Within r²SCAN+rVV10, Bi11In20NbSe48 in P1 is found to have a maximum local magnetic moment of 1.31 μB, a volume magnetization μ_0M of 0.00 T and an energy by which FM order is favored over the best competing order of -2 meV per magnetic atom.
Within r2SCAN, FePd7 in I4/mmm is found to have a maximum local magnetic moment of 3.59 μB, a volume magnetization μ_0M of 0.57 T, a magnitude of the spin polarisation P at the Fermi energy of 59 % and an energy by which FM order is favored over the best competing order of 46 meV per magnetic atom.
Within r2SCAN, VCo2Ga4 in R-3m is found to have a maximum local magnetic moment of 1.20 μB, a volume magnetization μ_0M of 0.00 T, a magnitude of the spin polarisation P at the Fermi energy of 0.00 % and an energy by which FM order is favored over the best competing order of -37 meV per magnetic atom.
Within HSE06, Cu₃Ni₄MnV₁₆O₄₈ in #5 (remark: the magnetic order is undecided) is found to have a maximum local magnetic moment of 4.18 μB and a volume magnetization μ_0M of 0.12 T.
Within r²SCAN+U, Ba₂CrMoO₆ in #139 is found to have a maximum local magnetic moment of 2.38 μB, a volume magnetization μ_0M of 0.00 T and an energy by which FM order is favored over the best competing order of -73 meV per magnetic atom.
Within r2SCAN, K₂₄Ag₇BiF₄₈ in #2 (remark: the magnetic order is undecided) is found to have a maximum local magnetic moment of 0.95 μB, a volume magnetization μ_0M of 0.05 T and an energy by which FM order is favored over the best competing order of -1 meV per magnetic atom.
Within r²SCAN+rVV10, CsFeAs in #129 is found to have a maximum local magnetic moment of 2.96 μB, a volume magnetization μ_0M of 0.00 T, a magnitude of the spin polarisation P at the Fermi energy of 0.00 % and an energy by which FM order is favored over the best competing order of -246 meV per magnetic atom.
Y₄Ru₄O₁₃F in #44 was studied in r2SCAN, where its maximum local magnetic moment equals 1.16 μB, its volume magnetization μ_0M equals 0.00 T and its energy by which FM order is favored over the best competing order equals -48.3 meV per magnetic atom.
ThFe₄Al₈ in #139 was studied in r2SCAN, where its maximum local magnetic moment equals 2.13 μB, its volume magnetization μ_0M equals 0.00 T, its magnitude of the spin polarisation P at the Fermi energy equals 0.00 % and its energy by which FM order is favored over the best competing order equals -20 meV per magnetic atom. In the lab, it shows an ordered moment of 1 μB (powder, for Fe, 1.5 K, neutron diffraction).
Within HSE06, CoCrO₄ in #63 is found to have a maximum local magnetic moment of 2.61 μB, a volume magnetization μ_0M of 0.00 T and an energy by which FM order is favored over the best competing order of -3 meV per magnetic atom.
Within r2SCAN, LuRuO4 in P21/c is found to have a maximum local magnetic moment of 1.42 μB, a volume magnetization μ_0M of 0.00 T and an energy by which FM order is favored over the best competing order of -119 meV per magnetic atom.
Within r2SCAN, ZnCo3Fe8O16 in P-4m2 (remark: the magnetic order is undecided) is found to have a maximum local magnetic moment of 3.89 μB, a volume magnetization μ_0M of 1.20 T, a magnitude of the spin polarisation P at the Fermi energy of 17 % and an energy by which FM order is favored over the best competing order of -118 meV per magnetic atom.
VRuP₂ in #26 was studied in r2SCAN, where its maximum local magnetic moment equals 0.65 μB, its volume magnetization μ_0M equals 0.00 T, its magnitude of the spin polarisation P at the Fermi energy equals 0.00 % and its energy by which FM order is favored over the best competing order equals -10 meV per magnetic atom.
LaEuMg₄ in #216 was studied in r²SCAN+rVV10, where its maximum local magnetic moment equals 6.98 μB, its volume magnetization μ_0M equals 0.00 T, its magnitude of the spin polarisation P at the Fermi energy equals 0.00 % and its energy by which FM order is favored over the best competing order equals -15 meV per magnetic atom.
Within r²SCAN+rVV10, Ti₃CrCo₂ in #164 (remark: the magnetic order is undecided) is found to have a maximum local magnetic moment of 1.17 μB, a volume magnetization μ_0M of 0.22 T, a magnitude of the spin polarisation P at the Fermi energy of 19 % and an energy by which FM order is favored over the best competing order of 1 meV per magnetic atom.
TiIn in #123 was studied in r2SCAN, where its maximum local magnetic moment equals 1.07 μB, its volume magnetization μ_0M equals 0.00 T, its magnitude of the spin polarisation P at the Fermi energy equals 0.00 % and its energy by which FM order is favored over the best competing order equals -17 meV per magnetic atom.
Ti₅In₂ in #12 was studied in r2SCAN, where its maximum local magnetic moment equals 0.87 μB, its volume magnetization μ_0M equals 0.00 T and its magnitude of the spin polarisation P at the Fermi energy equals 0.00 %.
Within r²SCAN+U, Sr₄Ca₃CdCo₄(PO₄)₈ in #1 is found to have a maximum local magnetic moment of 2.58 μB, a volume magnetization μ_0M of 0.00 T and an energy by which FM order is favored over the best competing order of -2 meV per magnetic atom.
KFeF₃ in #65 was studied in r²SCAN+U, where its maximum local magnetic moment equals 3.46 μB, its volume magnetization μ_0M equals 0.00 T and its energy by which FM order is favored over the best competing order equals -43 meV per magnetic atom. Measurements on KFeF3 (perovskite, Pm-3m) find an ordered moment of 4.4 μB (for Fe, neutron diffraction).
Y₅Sn₃ in #193 was studied in r2SCAN (remark: the magnetic order is undecided), where its maximum local magnetic moment equals 0.04 μB, its volume magnetization μ_0M equals 0.02 T, its magnitude of the spin polarisation P at the Fermi energy equals 1 % and its energy by which FM order is favored over the best competing order equals 0.0 meV per magnetic atom.
V₅Ge₄ in #19 was studied in r2SCAN, where its maximum local magnetic moment equals 1.66 μB, its volume magnetization μ_0M equals 0.00 T and its magnitude of the spin polarisation P at the Fermi energy equals 0.00 %.
Within r²SCAN+U, Ca₂TaVO₆ in #11 is found to have a maximum local magnetic moment of 1.52 μB, a volume magnetization μ_0M of 0.00 T and an energy by which FM order is favored over the best competing order of -5 meV per magnetic atom.
Ni₂Te in #63 was studied in r²SCAN+rVV10 (remark: the magnetic order is undecided), where its maximum local magnetic moment equals 0.53 μB, its volume magnetization μ_0M equals 0.00 T, its magnitude of the spin polarisation P at the Fermi energy equals 0.00 % and its energy by which FM order is favored over the best competing order equals -1 meV per magnetic atom.
SrGdRh₄ in #216 was studied in r2SCAN (remark: the magnetic order is undecided), where its maximum local magnetic moment equals 7.08 μB, its volume magnetization μ_0M equals 0.74 T, its magnitude of the spin polarisation P at the Fermi energy equals 19 % and its energy by which FM order is favored over the best competing order equals 3 meV per magnetic atom.